Ba2Ir4In13 (Cmc21): calculated and measured properties

Volume. Measurements give 23.47 Å³/atom (293 K, diffraction). Calculations give 23.84 Å³/atom with DFT (r2SCAN).